Simulation summary

formula	space group	system	functional	average volume per atom [Å³/atom]	lab value
Rh₇Sc₄Ge₆	Im3̄m, No. 229	-	r2SCAN	15.8	-
SnGa₄Sb₂Te	I4̄, No. 82	-	r²SCAN+rVV10	29.0	-
BaGeTeO₆	P6̄c2, No. 188	-	r2SCAN	14.6	-
ZrLi₂I₆	P3̄1m, No. 162	-	r²SCAN+rVV10	34.0	-
Sn₉Ru₄Pu₁₁	Cmmm, No. 65	-	r2SCAN	24.4	-
Bi4As2S3	P-3m1	-	r²SCAN+rVV10	27.1	-
Ti3SnO8	P2	-	r²SCAN+rVV10	10.6	-
SnCdAg₂Se₂S₂	Pc, No. 7	-	r²SCAN+rVV10	25.8	-
Al₂NiCo	P4/mmm, No. 123	-	r2SCAN	11.6	-
cubic double perovskite WMgBa₂O₆	-	-	r²SCAN+U	13.4	volume = 13.35 Å³/atom (diffraction)
Hf₃BN₂	Cmcm, No. 63	-	r2SCAN	12.0	-
FeV	Pm3̄m, No. 221	-	r2SCAN	12.6	volume = 12.32 Å³/atom (diffraction)
ZnAuPd₆	Fm3̄m, No. 225	-	PBEsol	14.7	-
Ba5Au2O8	I4/mmm	-	r2SCAN	17.6	-
pyrochlore Ir₂Tl₂O₇	-	-	r2SCAN	12.1	-
Cd2ZnSe3	Cc	-	r²SCAN+rVV10	26.2	-
RuCd₁₆Hg₁₅O₁₆Se₁₆	P1, No. 1	-	r2SCAN	21.4	-
ordered Ba₀.₅Ca₀.₅Ga₂O₄	Imm2, No. 44	-	r2SCAN	14.0	volume = 14.01 Å³/atom (293 K, diffraction)
Pt₃Ba₄O₉	P1, No. 1	-	r²SCAN+rVV10	15.7	-
Ga₃PtY	Pnma, No. 62	-	r2SCAN	18.7	-
PtSc₃₂Sb₃₁	Im3̄m, No. 229	treated as non-magnetic	r2SCAN	23.5	-
ordered SbTe₀.₅S₂.₅	P2₁/m, No. 11	-	r²SCAN+rVV10	28.1	-
CdAg₂SiO₄	Pc, No. 7	-	r2SCAN	14.1	-
TiPb₃O₅	P2₁, No. 4	-	r2SCAN	18.1	-
AlSiTe	R3̄m, No. 166	-	r2SCAN	28.0	-
Sb₂S₃	Pnma, No. 62	-	HSE06+D3	23.0	volume = 24.37 Å³/atom (diffraction)
Ca₂PN₃	Cmce, No. 64	-	r2SCAN	12.5	-
η-carbide-type Co₃Mo₃N	-	-	r²SCANh	12.0	-
Sc5SeS4	R-3m	-	r2SCAN	18.2	-
NiCaGe₂	Cmcm, No. 63	-	r2SCAN	18.2	-
D019 MoRh3	P63/mmc	-	r2SCAN	14.0	volume = 14.02 Å³/atom (diffraction)
Nb₁₅RhN₁₆	Fmm2, No. 42	treated as non-magnetic	r2SCAN	10.7	-